{"formula": "Ta-Ni compound Ta3Ni5", "sg": "Cmmm", "xc": "PET-OMat-S (machine-learned potential)", "enthalpy of formation [eV per atom]": -0.18}
{"formula": "calcium magnesium nitride (Ca6Mg2N)", "sg": "Fm-3m", "xc": "PET-OMat-S (machine-learned potential)", "bulk modulus B [GPa]": 26}
{"formula": "scandium arsenate (ScAsO4)", "sg": "P21/c", "xc": "SevenNet-l3i5 (machine-learned potential)", "bulk modulus B [GPa]": 174}
{"formula": "UNCl", "sg": "P4/nmm", "xc": "v2-sregTM", "largest atomic spin magnetic moment [μB]": 1.956}
{"formula": "Al2B6N5P3", "sg": "P3m1", "case": "under uniaxial strain of +1% in the [1-100] direction", "xc": "GGA-PBEsol", "cell volume per atom [Å3/atom]": 9.3}
{"formula": "Bi2S3", "sg": "R-3c", "xc": "GGA-PBEsol", "cell volume per atom [Å3/atom]": 27.2, "experiment": "Bi2S3 (Pnma): volume 24.91 Å³/atom (diffraction)"}
{"formula": "BaSnF6", "sg": "Fm-3m", "case": "-1.6% biaxial strain in the (111) plane", "xc": "GGA-PBEsol", "energy relative to the unstrained structure [meV atom⁻¹]": 1.149, "average in-plane stress (σxx + σyy)/2 (tensile > 0) [GPa]": -0.351}
{"formula": "KLi2LaBi2", "sg": "P-3m1", "xc": "GGA-PBEsol", "softest optical mode frequency at q = 0 (negative if unstable) [1/cm]": 63.36}